Simulation summary

PET-MAD-S 1.6 (machine-learned potential) predicts that cubic BaTiO3 (-2.4% biaxial strain in the (001) plane) has an average volume per atom of 12 Å3/atom. As measured, unstrained BaTiO3 (Pm-3m) has a volume of 13.61 Å³/atom (diffraction). r2SCAN meta-GGA gives RuNiCuAl2 in P3m1 (at 3 GPa) an average volume per atom of 14 Å3/atom. r2SCAN meta-GGA predicts that MgLu2SiO6 in R-3 has an average volume per atom of 10 Å3/atom. DFT (PBEsol) predicts that PtPd5As in P4/mmm has an average volume per atom of 15 Å3/atom. SevenNet-0 (machine-learned potential) gives CrB-type YSi an average volume per atom of 22 Å3/atom. MACE-MPA-0 (machine-learned potential) gives CdHg3MgSe5 in C222 an average volume per atom of 30 Å3/atom. r²SCAN+D3(BJ) predicts that Hf3ZrS5Te3 in P3m1 has an average volume per atom of 25 Å3/atom. DFT (PBEsol) gives FeMnPt4Ni4 in P4mm (remark: not the ground state) an average volume per atom of 13 Å3/atom. SevenNet-0 (machine-learned potential) predicts that TlCrF6 in R-3 (+1.5% biaxial strain in the (0001) plane) has an average volume per atom of 16 Å3/atom. PET-MAD-S 1.6 (machine-learned potential) predicts that B8 BaO has an average volume per atom of 21 Å3/atom. DFT (PBEsol) gives NiVO4 in Imma (+1.2% biaxial strain in the (001) plane) (remark: doubtful) an average volume per atom of 9 Å3/atom. DFT-LDA gives CaB2F8 in P-3m1 (-0.8% biaxial strain in the (0001) plane) (remark: doubtful: it relaxed to a cell whose proportions differ from the given one's by over 8%) an average volume per atom of 10 Å3/atom. Experiment gives unstrained CaB2F8 (Pbca) a volume of 12.56 Å³/atom (diffraction). HSE06+D3 predicts that Te2O2SeS in Pm (-2% biaxial strain in the (001) plane) has an average volume per atom of 20 Å3/atom. DFT (PBEsol) gives La4ZnAg2Ga in R3m (R3m order with 75% unlike pairs) an average volume per atom of 26 Å3/atom. DFT (PBEsol) predicts that MgVBr6 in R-3 (-1.5% biaxial strain in the (0001) plane) has an average volume per atom of 25 Å3/atom. CHGNet 0.3.0 (machine-learned potential) gives B19 TiPd in Pmma an average volume per atom of 16 Å3/atom. Measurements on TiPd (Pm-3m) find a volume of 16.08 Å³/atom (diffraction). DFT (PBEsol) gives CoNi3Al4 in Pmmm (+2% biaxial strain in the (100) plane) an average volume per atom of 12 Å3/atom. DFT (PBEsol) gives CaLa2RhO6 in R-3 (-2.25% biaxial strain in the (0001) plane) an average volume per atom of 13 Å3/atom. HSE06 hybrid DFT predicts that La2Rh3Zn in R-3m has an average volume per atom of 19 Å3/atom. HSE06 hybrid DFT gives Ru8Si in I4/mmm an average volume per atom of 13 Å3/atom. HSE06 hybrid DFT predicts that RaBi2O6 in P-31m has an average volume per atom of 18 Å3/atom. r2SCAN meta-GGA gives Fe5B2Si in I4/mcm (+0.8% uniaxial strain along [100]) an average volume per atom of 10 Å3/atom. r2SCAN meta-GGA gives In4GaP4Bi in R3m (-2% biaxial strain in the (0001) plane) an average volume per atom of 26 Å3/atom. r2SCAN meta-GGA predicts that anti-ThCr2Si2-type Gd2BiO2 (+1% biaxial strain in the (001) plane) has an average volume per atom of 21 Å3/atom.